First-principles data

formula & symmetry & case & functional & remark & result & measured \\
\hline
BSi₂P & I4̄2d & P = 2 GPa & DFT-HSE06 & - & computed smallest direct gap 0.905 eV & - \\
GaAl₃As₃Sb & Cm & - & DFT-PBEsol & - & computed smallest direct gap 1.018 eV & - \\
LaCdSi & I4₁md & - & PET-OMAD-S (machine-learned potential) & - & energy of formation -0.46 eV/atom & - \\
Rb₃InP₂ & Ibam & at the lattice parameters of K₃InP₂ & DFT-r2SCAN & - & computed smallest direct gap 1.263 eV & - \\
LuCoIrGe₂ & I4̄m2 & +1.5% (001) biaxial strain, out-of-plane dimension fixed & PET-OMat-S (machine-learned potential) & - & lowest optical phonon at the zone centre (negative if imaginary) 77.54 cm⁻¹ & - \\
In (indium) & I4/mmm & uniaxial ε_[001] = +2%, ε_⊥ = 0 & PBEsol+D3(BJ) & - & density of states within about 0.2 eV of the Fermi level 0.415 states/eV per atom; mean Fermi velocity 15.82 10⁵ m/s; Drude plasma energy (mean over directions) 10.77 eV; Drude plasma energy (in the basal plane) 10.61 eV; Drude plasma energy (along c) 11.06 eV; resistivity times mean free path, ρλ (mean over directions) 7.127 10⁻¹⁶ Ω m² & unstrained In (I4/mmm): plasma energy 10.9 eV (unrestricted Drude plus two-Lorentz fit) \\
Ti4IrPd & P4/mmm & - & PET-OMat-S (machine-learned potential) & - & elastic constant C44 94.72 GPa; Poisson's ratio (Hill average) 0.304; longitudinal speed of sound in a polycrystal 5.317 km/s; transverse speed of sound in a polycrystal 2.821 km/s; elastic Debye temperature 374.0 K & - \\
TiPt5P & P4/mmm & - & HISS & - & computed band gap 0.00 eV & - \\
RuCo₈ & I4/mmm & - & DFT-HSE06 & doubtful: the cell isn't fully relaxed & energy of formation -0.15 eV/atom & - \\
HfTi2Re & Immm & - & MACE-MPA-0 (machine-learned potential) & - & lowest optical phonon at the zone centre (negative if imaginary) 110.6 cm⁻¹ & - \\
CaLaNi₂Si₄ & Amm2 & - & r2SCAN+rVV10 & - & density of states within about 0.2 eV of the Fermi level 0.393 states/eV per atom & - \\
ordered InP₀.₅As₀.₅ & R3m & (0001) biaxial strain, ε = +2% & DFT-r2SCAN & - & volume 27.9 Å³/atom & - \\
BaTi2N3 & Immm & - & DFT-HSE06 & - & energy of formation -1.42 eV/atom & - \\
ZrCu₂Sn & Fm3̄m & - & DFT-PBEsol & without LO-TO splitting & top optical phonon 177 cm-1 & - \\
Al₃BP₃N & Pmm2 & - & r2SCAN+D3(BJ) & - & computed band gap 0.60 eV & - \\
HfSe3 & P21/m & +1.5% uniaxial strain along [010] & optB88-vdW & - & computed band gap 0.30 eV & unstrained HfSe3 (ZrSe3 type, P21/m): optical gap 1.02 eV (diffuse reflectance spectroscopy) \\
HfNi₃ & Pm3̄m & at the lattice parameters of HfIr₃ & DFT-PBEsol & doubtful: the average over energy may be far from the value at the Fermi level itself, and can even change the other way & density of states within about 0.2 eV of the Fermi level 0.626 states/eV per atom & - \\
ordered Hg₀.₇₅Zn₀.₂₅Te & Amm2 & P = 2 GPa & MS2 & - & computed band gap 0.00 eV & - \\
BeCd₂HgSe₄ & Pmm2 & - & PBEsol+U & doubtful & hole mass (harmonic mean over directions) 0.152 m_e & - \\
Rh4NiRuAl6 & I4/mmm & - & DFT-PBEsol & - & bulk modulus 207 GPa & - \\
NaPt₂Te₃ & R3̄m & - & r2SCAN0 & - & volume 27.7 Å³/atom & - \\
sinoite (disilicon dinitride oxide) & - & - & DFT-r2SCAN & without LO-TO splitting & top optical phonon 1086 cm-1 & - \\
Zr₃C₂ & C2/m & - & SCAN & doubtful: it includes the strain energy of another functional's geometry & energy of formation -0.93 eV/atom & - \\
Ti₄VMo₃C₄ & R3m & - & r2SCAN+SOC & - & volume 12.5 Å³/atom & - \\
K₃Ag₂AuCl₆ & C2/m & - & DFT-HSE06 & - & computed smallest direct gap 4.896 eV & - \\
V3Ta2NbC6 & P-3m1 & - & DFT-HSE06 & - & density of states within about 0.4 eV of the Fermi level 0.323 states/eV per atom & - \\
Ra₂AuInO₄ & P4/mmm & +1.5% (110) biaxial strain, out-of-plane dimension fixed & DFT-r2SCAN & - & computed band gap 1.57 eV & - \\
CrMo₄ & R3̄m & - & PET-OMat-S (machine-learned potential) & - & lowest optical phonon at the zone centre (negative if imaginary) 196.6 cm⁻¹ & - \\
ZrC (zirconium monocarbide) & P6/mmm & - & DFT-r2SCAN & - & lowest optical phonon at the zone centre (negative if imaginary) 127.3 cm⁻¹ & - \\
InGa₆As₅Sb₂ & Imm2 & P = 3 GPa & DFT-PBEsol & - & volume 24.0 Å³/atom & - \\
Li₂SrTe₂ & P3̄m1 & - & mBEEF & - & energy of formation -1.49 eV/atom & - \\
NaCd₂GaSe₄ & Pmn2₁ & - & DFT-HSE06 & - & computed band gap 2.12 eV & - \\